orthorhombic GePbCSn (Pmm2) | PBE (remark: without LO-TO splitting) | highest zone-center phonon frequency: 512 cm⁻¹
hexagonal BN, uniaxial strain ∥ [1-100]: +2% | vdW-DF-cx (remark: without LO-TO splitting) | highest zone-center phonon frequency: 1351 cm⁻¹ [measured: unstrained BN (hexagonal, AA' stacking, P63/mmc): highest zone-centre phonon = 1367 cm⁻¹ (infrared spectroscopy)]